compound & space group & case & method & remark & result & measured \\
\hline
U$_{2}$Zr & #191 & - & PBEsol & - & mass per unit volume 15.94 g/cm³; average nearest-neighbor distance 2.834 angstrom; cell parameter a 4.868 angstrom; length of lattice vector c 2.881 angstrom; ⟨d⟩ from the Zr site to its 14 NNs 3.118 angstrom & - \\
In$_{4}$GaN$_{5}$ & #87 & -0.8% uniaxial deformation along [100] & PBEsol & - & strain energy E$_{s}$ 0.605 meV per atom; stress along the uniaxial loading direction (positive for tension) -1.922 GPa & - \\
Sr$_{2}$MgO$_{2}$I$_{2}$ & #12 & - & r²SCAN-L & doubtful: it includes the strain energy of another functional's geometry & formation energy per atom -2.41 eV/atom & - \\
TlSbSe & Cm & - & rev-vdW-DF2 & - & calculated energy band gap 0.00 eV & - \\
Cs$_{2}$CaMnF$_{6}$ & #123 & - & r2SCAN & - & magnetization M 0.00 μ_B/atom & - \\
Al$_{7}$P$_{6}$Sb & #8 & +0.75% uniaxial deformation along [010] & DSH & - & calculated lowest direct band-gap energy E$_{dir}$ 1.420 eV & - \\
Rh & Fm-3m & - & GFN1-xTB (tight binding) & - & mean atomic volume 14.2 Å^3/atom & volume 13.75 Å³/atom (diffraction) \\
C$_{3}$H$_{3}$IN$_{2}$O$_{3}$ & #11 & - & rVV10 & without LO-TO splitting & ω$_{max}$(Γ) 3107 cm-1 & - \\
Ti$_{3}$CoS$_{6}$ & #146 & R3-type order, 50% pairs of dissimilar atoms & PET-OMat-S (machine-learned potential) & - & mean atomic volume 17.0 Å^3/atom & - \\
tantalum(IV) sulfide & #166 & under 2 GPa pressure & rev-vdW-DF2 & - & mean density of states in a window of roughly ±0.2 eV centred on E$_{F}$ 0.486 states/eV per atom; mean magnitude of the group velocity on the Fermi surface 5.375 10⁵ m/s & - \\
Sc$_{8}$AsPBi$_{6}$ & #71 & (100)-plane biaxial strain: +0.5% & r2SCAN & - & mean density of states in a window of roughly ±0.4 eV centred on E$_{F}$ 0.215 states/eV per atom; strain energy E$_{s}$ 0.449 meV per atom; average in-plane stress (tensile positive) 0.653 GPa & - \\
Ta$_{3}$Ru & #123 & (001) in-plane biaxial strain of +1.5%, no out-of-plane cell relaxation & MACE-MPA-0 (machine-learned potential) & - & strain energy E$_{s}$ 14.32 meV per atom; average in-plane stress (tensile positive) 8.584 GPa & - \\
Ni$_{2}$AuCuIn$_{8}$ & #89 & +2.25% [001]/[110] shear strain & vdW-DF3-opt2 & - & mean density of states in a window of roughly ±0.4 eV centred on E$_{F}$ 0.427 states/eV per atom & - \\
Pb$_{3}$CdSe$_{4}$ & #139 & - & PET-OMAD-S (machine-learned potential) & - & mean atomic volume 27.0 Å^3/atom & - \\
B20 cobalt monosilicide & #198 & (110)-plane biaxial strain: +3% & r2SCAN & - & strain energy E$_{s}$ 25.14 meV per atom; average in-plane stress (tensile positive) 12.22 GPa & - \\
β-MoSi2 & P6222 & -1% uniaxial strain along [11-20] & Hartree-Fock & - & strong-absorption edge at α = 10 × 10⁴ cm⁻¹ 6.428 eV; reflectivity at 589 nm 28.86 %; refractive index at 589 nm 3.321; imaginary part of the refractive index at 589 nm 0.000; refractive index at 193 nm 4.844; imaginary part of the refractive index at 193 nm 0.147 & unstrained MoSi2 (C11b, I4/mmm): refractive index 4.778 (single crystal, at 1239.8 nm, in the basal plane, ellipsometry) \\
Cs$_{4}$TiVF$_{10}$ & #12 & - & PBEsol & - & mass per unit volume 4.201 g/cm³; average nearest-neighbor distance 2.184 angstrom; cell parameter a 7.811 angstrom; lattice constant b 12.09 angstrom; length of lattice vector c 7.808 angstrom; conventional unit cell angle β 118.4 degrees & - \\
CdHgZnS$_{3}$ & #156 & - & r2SCAN & - & mean atomic volume 23.6 Å^3/atom & - \\
Pb$_{2}$Cd$_{3}$SnS$_{6}$ & #156 & - & r2SCAN & - & mean atomic volume 22.9 Å^3/atom & - \\
Pb4CuSe2Te3 & I4mm & - & PET-OMat-S (machine-learned potential) & without LO-TO splitting & ω$_{max}$(Γ) 145 cm-1 & - \\
Pt$_{2}$Pd$_{3}$Si$_{4}$ & #156 & under 10 GPa pressure & PBEsol & - & mean atomic volume 15.0 Å^3/atom & - \\
Cd$_{3}$PbS$_{3}$Se & #123 & - & vdW-DF2 & - & mean density of states in a window of roughly ±0.2 eV centred on E$_{F}$ 0.147 states/eV per atom & - \\
HfCo$_{2}$NiSi$_{5}$ & #156 & - & PBEsol & - & mean density of states in a window of roughly ±0.2 eV centred on E$_{F}$ 0.395 states/eV per atom & - \\
Hf$_{2}$TaNiSi$_{4}$ & #25 & - & PET-OMat-S (machine-learned potential) & - & formation energy per atom -0.36 eV/atom & - \\